Computed values

When unstrained TiO2 (I41/amd) is measured, the volume is 11.36 Å³/atom (diffraction). Calculations on anatase TiO2 (I41/amd) (-1% biaxial strain in the (110) plane) with PET-OMat-S (machine-learned potential) yield an average volume per atom of 11.6 Å³/atom.
With GLLB-SC, we obtain for PtHfS2Se2 (P3m1) (+1% [1-100] uniaxial strain) a calculated direct gap Eg,dir of 1.755 eV.
With LDA, we obtain for SnCu2Ag (P-6m2) a D(E) averaged from about 0.2 eV below to about 0.2 eV above EF of 0.351 states/eV per atom and a ⟨vF⟩ of 8.731 10⁵ m/s.
Experiment gives CdO (Fm-3m) a bulk modulus of 147 GPa (powder, high-pressure X-ray diffraction). Calculations on CdO (Fm-3m) with CHGNet 0.3.0 (machine-learned potential) yield a bulk modulus B0 of 104 GPa.